DFT results

With PBE+D3, we obtain for a sheet of InSbTe3 (space group R3m) (1 layer) (remark: doubtful) an electron affinity of 4.52 eV. With r2SCAN, we obtain for the (110) face of GaSb (13.2 Å thick film) an electron affinity of 4.09 eV. As measured, it has an electron affinity of 4.06 eV (single crystal, (110) face, photoelectric threshold minus gap). Calculations on the (11$\bar{2}$0) face of ordered Sn$_{0.25}$Si$_{0.75}$ (space group P3m1) (6.1-Å-thick slab passivated with hydrogen) with PBE yield an electron affinity of 3.14 eV. Calculations on a two-dimensional crystal of AsN (space group Cmc2$_{1}$) (1L) with LDA yield an electron affinity of 3.37 eV. With PBEsol, we obtain for the (110) face of CsCl-type KCl (16.3 Å thick film) an electron affinity of 1.36 eV. Experiment gives KCl (Fm-3m) an electron affinity of 0.6 eV (published photoelectric threshold minus luminescence-excitation gap). Calculations on the (11$\bar{2}$0) face of ordered AlP$_{0.5}$Sb$_{0.5}$ (space group P3m1) (10.2 Å thick film) with r2SCAN yield an electron affinity of 3.88 eV. With PBEsol, we obtain for the (001) surface of BaSeS3 (space group P21/m) (13.6 Å film) an electron affinity of 3.92 eV. With PBEsol, we obtain for the (001) face of stishovite (SiO$_{2}$) (space group P4$_{2}$/mnm) (5.4 Å thick film) an electron affinity of 3.77 eV. As measured, SiO2 (phase not stated) has an electron affinity of 0.9 eV. With WC, we obtain for the (110) face of chalcopyrite CuGaTe$_{2}$ (8.5 Å thick film) an electron affinity of 3.75 eV. Calculations on the (100) face of ordered Mg$_{0.5}$Zn$_{0.5}$O (space group Pmn2$_{1}$) (8.3 Å thick film) with PBE yield an electron affinity of 3.59 eV. With WC, we obtain for the (110) face of CuTlSe$_{2}$ (space group I$\bar{4}$2d) (8.3 Å thick film) an electron affinity of 4.84 eV. With r2SCAN+rVV10, we obtain for a two-dimensional crystal of GeCrTe$_{3}$ (space group R$\bar{3}$) (2 layers thick) an electron affinity of 4.59 eV. Calculations on the (100) surface of In5N2P3 (space group Imm2) (3.9 Å film) with PBEsol yield an electron affinity of 3.94 eV. Calculations on the (100) face of ordered InP$_{0.2}$As$_{0.8}$ (space group I$\bar{4}$m2) (8.6 Å thick film) with PBEsol yield an electron affinity of 4.07 eV. Calculations on the (001) face of RbBiO$_{2}$ (space group C2/c) (7.6 Å thick film) with PBE yield an electron affinity of 2.28 eV. With LAK, we obtain for the (110) face of Pb$_{3}$S$_{2}$Se (space group I4/mmm) (11.9 Å thick film) an electron affinity of 2.80 eV. With PBEsol, we obtain for the (11-20) surface of LaAgZnAs2 (space group P3m1) (4.3 Å film) an electron affinity of 3.01 eV. Calculations on the (100) surface of beta-Ga2O3 (space group C2/m) (12.1 Å film) with HSE06@PBE yield an electron affinity of 4.75 eV. Measurements on the (100) surface of Ga2O3 (C2/m) find an electron affinity of 4 eV (single crystal, (100) face, photoemission spectroscopy). With PBEsol, we obtain for the (100) face of Cd$_{2}$ZnS$_{3}$ (space group C2) (18.0 Å thick film) an electron affinity of 4.47 eV. With HSE06, we obtain for the (010) face of H-LaBO$_{3}$ (5.1 Å thick film) an electron affinity of 2.38 eV. With PBE, we obtain for a thin (010)-oriented layer of ZrO$_{2}$ (around 8 angstroms thick, outermost zirconium swapped out for tungsten) an electron affinity of 4.04 eV. With HSE06@PBE, we obtain for the (001) face of Li$_{4}$NH (space group I4$_{1}$/a) (7.4 Å thick film) an electron affinity of 1.32 eV. Calculations on a thin (11$\bar{2}$0)-oriented layer of ordered Ga$_{0.5}$Al$_{0.5}$N (around 8 angstroms thick, outermost aluminum swapped out for scandium) with PW91 yield an electron affinity of 2.37 eV. Calculations on the (10$\bar{1}$0) face of wurtzite BP (space group P6$_{3}$mc) (11.0 Å thick film) with r2SCAN yield an electron affinity of 4.44 eV. Calculations on the (110) surface of Pb5Se4Te (space group C2/m) (8.2 Å film) with PBE yield an electron affinity of 3.65 eV. With PBE, we obtain for the (110) surface of ZnTe (space group F-43m) (10.7 Å film) an electron affinity of 3.27 eV. In the lab, ZnTe (F-43m) shows an electron affinity of 3.5 eV (approximate value). Calculations on the (311) face of alpha-Li$_{2}$O (12.6 Å thick film) with r2SCAN yield an electron affinity of 1.31 eV. Calculations on the (001) face of cubic ScN (11.3 Å thick film) with PBE yield an electron affinity of 3.52 eV. With HSE06, we obtain for a sheet of InSbSeTe2 (space group R3m) (3 layers) (remark: doubtful) an electron affinity of 4.82 eV. Calculations on the (10$\bar{1}$1) face of corundum-type In$_{2}$O$_{3}$ (9.2 Å thick film) with PBE yield an electron affinity of 5.71 eV. When In2O3 (Ia-3) is measured, the electron affinity is 4.45 eV. Calculations on the (111) face of antifluorite K$_{2}$Te (19.0 Å thick film) with rSCAN yield an electron affinity of 1.28 eV. Calculations on the (11$\bar{2}$0) face of CuPt-ordered GaP$_{0.5}$As$_{0.5}$ (3.9 Å thick film) with PBE yield an electron affinity of 3.73 eV.